Calculated properties

DFT (r2SCAN) predicts that Sc2Mg2Ti [I4/mmm, tetragonal] has a nearest neighbours (Sc–Ti) of 3.03 Å and a nearest neighbours (Mg–Mg) of 3.11 Å.

DFT (r2SCAN) gives Y12Cu6Bi [Im-3, cubic] a states at the Fermi level per eV per atom of its element (Y 4d) of 1.04, a states at the Fermi level per eV per atom of its element (Cu 3d) of 0.12, a states at the Fermi level per eV per atom of its element (Bi 6s) of 0.016 and a states at the Fermi level per eV per atom of its element (Bi 6p) of 0.13.

DFT (r2SCAN) gives Zr2ZnGa9 [P4/mmm, tetragonal] a width of hyperbolic range of 0.00 eV and a mean interband ε2 from 800 to 2500 nm of 68.

DFT (r2SCAN) predicts that La2NiPt [Amm2, orthorhombic] has a nearest neighbours (Ni–Pt) of 2.87 Å, a nearest neighbours (La–Ni) of 3.03 Å and a nearest neighbours (La–Pt) of 3.04 Å.

DFT (r2SCAN) gives Sc3NiPd2Ga3 [P-62m, hexagonal] an elastic constant (C11) of 183 GPa, an elastic constant (C12) of 87.5 GPa, an elastic constant (C13) of 105 GPa, an elastic constant (C33) of 126 GPa and an elastic constant (C44) of 52.7 GPa.

r²SCAN shifted to the HSE06 gap gives FrRb4F5 [C2/m, monoclinic] a refractive index at long wavelengths of 1.47, an electronic permittivity of 2.17, a refractive index at 589 nm of 1.48, a birefringence at long wavelengths of 0.003, a birefringence at 589 nm of 0.003 and a Abbe number of 84.

r²SCAN shifted to the HSE06 gap predicts that SrNpN3 [C2/m, monoclinic] has a refractive index at long wavelengths of 3.25, an electronic permittivity of 10.6, a refractive index at 589 nm of 3.31, a birefringence at long wavelengths of 0.709, a birefringence at 589 nm of 0.241 and an onset of direct absorption at 1 per μm of 1.39 eV.

DFT (r2SCAN) gives Sc2HfIr5B2 [P4/mbm, tetragonal] a mean interband ε2 from 800 to 2500 nm of 19.

r²SCAN+rVV10 gives Ag4Te3Se2 [C2/m, monoclinic] a plasma frequency of 2.36 eV, a rms Fermi velocity of 4.88 ×10⁵ m/s, a resistivity times mean free path of 45.3 ×10⁻¹⁶ Ω m², a lowest plasma frequency of 1.24 eV, a highest plasma frequency of 2.99 eV and a resistivity times mean free path along best axis of 27.5 ×10⁻¹⁶ Ω m².

r²SCAN+rVV10 gives rock-salt RbCl [Fm-3m, cubic] a bulk modulus of 19 GPa. Experiment gives RbCl (Fm-3m) a bulk modulus of 15.6 GPa (ultrasonic).

r²SCAN shifted to the HSE06 gap predicts that MgMoO4 [I41/amd, tetragonal] has a refractive index at 589 nm (across c) of 2.03 and a refractive index at 589 nm (along c) of 2.11. In experiments on MgMoO4 (C2/m), the refractive index is 1.82 (powder, at 589 nm, least principal value, grain immersion in white light) and the refractive index is 1.84 (powder, at 589 nm, greatest principal value, grain immersion in white light).

DFT (r2SCAN) gives Pt6CuGa2 [P42/mnm, tetragonal] a states at the Fermi level of 0.61 per eV per atom.